First-principles data

Task: estimate the DFT-PBEsol result for BaAg2GeS4 (space group No. 121) ((001) biaxial strain, ε = +3%).
Answer: calculated smallest direct gap 0.888 eV

Q: What does DFT-PBEsol give for a sheet of MnI2 (-2% uniaxial strain along a shortest lattice vector)?
A: The ionization potential is 5.24 eV.

Task: estimate the MACE-MPA-0 (machine-learned potential) result for 4H-silicon carbide (ε = +2.4% along [1-100], all other strain components zero).
Answer: lowest optical phonon at the zone centre (negative if imaginary) 186.7 cm⁻¹

Task: estimate the MACE-MPA-0 (machine-learned potential) result for InSn (space group No. 194) (remark: doubtful: it relaxed to a cell whose proportions differ from the given one's by over 8%).
Answer: volume 29.7 Å³ per atom

Task: estimate the DFT-PBEsol result for Li2TaNbO6 (space group No. 146) (under uniaxial strain of -1.2% in the [11-20] direction).
Answer: volume 10.4 Å³ per atom

Task: estimate the PBE+D3(BJ) result for antimony selenide (space group No. 62) (under uniaxial strain of +1.5% in the [010] direction).
Answer: longest distance from Sb to its first shell of neighbours 3.115 Å and mean transverse strain -0.504 %

As measured, unstrained BN (adamantine) has a band gap of 6.5 eV (300 K).
Q: What does GW (G0W0@PBE) give for boron nitride (space group No. 42) (under uniaxial strain of -1.2% in the [100] direction)?
A: The calculated band gap is 4.97 eV.

Task: estimate the DFT-PBE result for KLaCr2O6 (space group No. 123).
Answer: volume 11.4 Å³ per atom

Measurements on Si0.5Ge0.5 (diamond-type random alloy, Fd-3m) find a highest zone-centre phonon of 490 cm⁻¹ (film, 300 K, Raman scattering).
Task: estimate the DFT (LDA) result for 2H-SiGe (under uniaxial strain of -2.25% in the [1-100] direction) (remark: without LO-TO splitting).
Answer: top optical phonon 421 cm⁻¹

Task: estimate the PET-OMat-S (machine-learned potential) result for WMo (space group No. 65).
Answer: lowest optical phonon at the zone centre (negative if imaginary) 137.4 cm⁻¹

Measurements on SnSe2 (P-3m1) at ambient pressure find a volume of 25.73 Å³/atom (diffraction).
Task: estimate the DFT (LDA) result for 1T-SnSe2 (space group P-3m1) (at 2 GPa).
Answer: volume 23.3 Å³ per atom

Task: estimate the RPBE result for MgSiNSb (space group No. 156) (under uniaxial strain of -2% in the [0001] direction).
Answer: volume 20.4 Å³ per atom

In the lab, TiO2 (phase not stated) shows a formation enthalpy of -944.7 kJ/mol (298 K).
Task: estimate the SevenNet-0 (machine-learned potential) result for fluorite titanium dioxide.
Answer: energy of formation -2.88 eV per atom

Q: What does DFT-PBEsol give for HfTiSi4 (space group Amm2)?
A: The density of states within about 0.2 eV of the Fermi level is 0.226 states/eV per atom.

Task: estimate the DFT-PBE result for AgAuAl (space group No. 160).
Answer: density 10.58 g/cm³, mean distance to the nearest neighbour 2.689 Å, lattice constant a 3.039 Å, lattice constant c 19.54 Å and mean distance from the Au site to its 12 nearest neighbours 2.931 Å

Q: What does DFT (LDA) give for BaSr2Sn3O6 (space group C2)?
A: The calculated band gap is 0.00 eV.

Task: estimate the DFT-PBEsol result for CsNaNiF6 (space group No. 216).
Answer: mean electron mass 3.35 electron masses

Q: What does DFT-PBEsol give for FePb2TaO6 (space group No. 225)?
A: The density is 9.776 g/cm³, the mean distance to the nearest neighbour is 2.153 Å, the lattice constant a is 7.977 Å and the mean distance from the Fe site to its 6 nearest neighbours is 2.005 Å.

Q: What does DFT-PBEsol give for ScGa2N3 (space group P3m1) (on the lattice of ScIn2N3)?
A: The calculated smallest direct gap is 0.930 eV.

Task: estimate the DFT-HSE06 result for a 2D sheet of PbBi2Te4.
Answer: calculated band gap 1.47 eV

Task: estimate the optB88-vdW result for Zr2CS2 (space group I4/mmm) (remark: doubtful: it includes the strain energy of another functional's geometry).
Answer: energy of formation -1.02 eV per atom

Q: What does DFT-PBEsol give for a sheet of NbSe2?
A: The energy of formation is -0.83 eV per atom.

Q: What does rVV10 give for delta-niobium nitride?
A: The density of states within about 0.2 eV of the Fermi level is 0.484 states/eV per atom and the mean Fermi velocity is 8.048 10⁵ m/s.

Q: What does revPBE give for W3Ge2Si4 (space group No. 139) ((001) biaxial strain, ε = +2.25%)?
A: The calculated band gap is 0.00 eV.

Task: estimate the HSE06@PBE result for a sheet of In2SeS.
Answer: calculated band gap 2.27 eV

Task: estimate the DFT-r2SCAN result for SnSiGe2 (space group No. 160) (remark: doubtful: it includes the strain energy of another functional's geometry).
Answer: energy of formation 0.09 eV per atom

Q: What does DFT-HSE06 give for GeSn3O8 (space group P-4m2)?
A: The calculated band gap is 2.43 eV.

Q: What does DFT-PBEsol give for Zr2NiZnAl2 (space group No. 12) ((001) biaxial strain, ε = -2%)?
A: The longest distance from Zr to its first shell of neighbours is 3.423 Å and the strain normal to the (001) plane is 1.899 %.

Task: estimate the DFT-PBE result for GePb4 (space group No. 166) (remark: without LO-TO splitting).
Answer: top optical phonon 153 cm⁻¹

Q: What does DFT (LDA) give for Cu2OF2 (space group No. 12) (in the Sn2OF2 lattice)?
A: The net moment is 0.00 μB per atom.

Q: What does r²SCAN+rVV10 give for PtIr3GeSi3 (space group Pm)?
A: The volume is 14.6 Å³ per atom.

Task: estimate the GLLB-SC result for Zn2SSe (space group No. 156) (P3m1-ordered, unlike-pair fraction 38%).
Answer: calculated band gap 2.65 eV